DFT results

Within r²SCAN+rVV10, lithium tungsten oxide (LiWO3) (No. 161) is found to have a shear modulus G of 103 GPa and a modulus of elasticity in tension of 251 GPa.
the D022 InPd3 (112) surface was studied in RPBE, where its ΔE_H (RPBE) equals -0.35 eV, its adsorption energy of OH calculated with the RPBE functional equals 0.75 eV and its H adsorption energy minus OH adsorption energy (RPBE) equals -1.10 eV.
A (107) slab of lanthanum indium oxide (La2InO2) (No. 139) was studied in GGA-PBEsol, where its surface energy γ equals 0.71 J/m2.
the intermetallic ScNiZn (100) surface (No. 62) (NSP calculation) was studied in r2SCAN meta-GGA, where its surface energy γ equals 1.68 J/m2.
the Na2KBN2 (213) surface (No. 139) was studied in r²SCAN+rVV10, where its surface energy γ equals 0.76 J/m2.
Within r2SCAN meta-GGA, intermetallic Fe3Ir2 (No. 139) is found to have a shear modulus G of 108 GPa and a modulus of elasticity in tension of 279 GPa.
Within r2SCAN meta-GGA, the (001) surface of Tb2Ni2Sn (P4/mbm) (slab: large) is found to have a DFT-r2SCAN adsorption energy of atomic oxygen of -3.22 eV.
Within r²SCAN+rVV10, Si2CN4 (No. 41) is found to have a cell volume per atom of 13.1 Å³/atom.
The (201) surface of Mn2Zn5Ga (Pbam) was studied in r2SCAN meta-GGA (remark: on (201), O next to Ga, Mn and Zn, H to Mn and Zn), where its energy of dissociatively adsorbed H2O with adjacent fragments, using the r²SCAN functional equals -0.30 eV.
Within r2SCAN meta-GGA, a (211) slab of strontium indium germanide (Sr2InGe3) (No. 62) is found to have a surface energy γ of 0.70 J/m2.
Within r2SCAN meta-GGA, UNiGa (P-62m) is found to have a maximum local magnetic moment of 1.95 μB, a net magnetization of 0.00 T, an abs(P(E_F)) of 0.00 % and an energy advantage of parallel spin alignment over the best alternative arrangement of -6 meV per magnetic atom. Experimentally, it has a saturation moment per atom of 0.433 μB (single crystal, along c).
Within r2SCAN meta-GGA, cesium bismuth selenide (Cs3Bi7Se12) (No. 8) is found to have a cell volume per atom of 33.9 Å³/atom. Experimentally, it has a volume of 33.29 Å³/atom (293 K, diffraction).
Within r2SCAN meta-GGA, RbCO2N6 (P-1) is found to have a ΔE_f of 0.00 eV atom⁻¹.
Within r2SCAN meta-GGA, a (21-31) slab of barium silicide (BaSi2) (No. 191) is found to have a surface energy γ of 0.40 J/m2.
the intermetallic YAu (101) surface (No. 63) was studied in r²SCAN+rVV10, where its work function Φ equals 3.46 eV.
The (010) surface of NbMoO4 (Cmmm) was studied in r2SCAN meta-GGA, where its adsorption energy of the undissociated H2 molecule with the r²SCAN meta-GGA equals -0.40 eV.